Compound  Symmetry  Functional  Remark  Result  experiment
Pb2IO7P  #14  hybrid DFT (HSE06)  -  theoretical smallest direct gap 4.59 eV; theoretical band gap with SOC 4.38 eV; theoretical Eg^dir (with SOC) 4.39 eV  -
Al3DyCl12  #151  hybrid DFT (HSE06)  4f levels left out  theoretical smallest direct gap 5.70 eV  -
SnHgCu2TeS3  #8  hybrid DFT (HSE06)  -  theoretical smallest direct gap 0.52 eV; theoretical band gap with SOC 0.49 eV; theoretical Eg^dir (with SOC) 0.49 eV  -
WO2F  #15  hybrid DFT (HSE06)  -  theoretical smallest direct gap 1.35 eV  -
SCl2  #19  r2SCAN+rVV10  -  theoretical smallest direct gap 2.31 eV  -
Be4Na10Si4O17  #215  GW (G₀W₀@r2SCAN)  -  theoretical smallest direct gap 8.19 eV; Z(VBM) 0.81; CBM quasiparticle weight Z 0.88  -
tysonite LaF3  #165  hybrid DFT (HSE06)  -  theoretical smallest direct gap 9.78 eV; theoretical band gap with SOC 9.69 eV; theoretical Eg^dir (with SOC) 9.69 eV  band gap 10.0 eV (approximate value), band gap 11.2 eV (at an unstated temperature)
Sr3ZnIrO6  C2/c  hybrid DFT (HSE06)  -  theoretical smallest direct gap 1.41 eV  -
P21/c clinopyroxene ScLiSi2O6  -  hybrid DFT (HSE06)  -  theoretical smallest direct gap 7.20 eV; theoretical band gap with SOC 7.06 eV  -
Al2MgH8  #164  hybrid DFT (HSE06)  -  theoretical smallest direct gap 6.17 eV; theoretical band gap with SOC 5.75 eV  -
K2Fr3H5  #12  r2SCAN+rVV10  -  theoretical smallest direct gap 2.50 eV; theoretical band gap with SOC 2.45 eV; theoretical Eg^dir (with SOC) 2.48 eV  -
MnCu2O5  #2  hybrid DFT (HSE06)  -  theoretical smallest direct gap 1.35 eV  -
PbPd(BO3)2  R-3  hybrid DFT (HSE06)  -  theoretical smallest direct gap 2.78 eV; theoretical band gap with SOC 2.67 eV; theoretical Eg^dir (with SOC) 2.76 eV  -
C14H19NO4S  #4  hybrid DFT (HSE06)  -  theoretical smallest direct gap 4.91 eV; theoretical band gap with SOC 4.88 eV  -
PuBeKSe3  #11  r2SCAN+rVV10  -  theoretical smallest direct gap 0.75 eV; theoretical band gap with SOC 0.62 eV  -
C22H28Cl6O2Sn2  P-1  r2SCAN+rVV10  -  theoretical smallest direct gap 3.01 eV; theoretical band gap with SOC 2.97 eV  -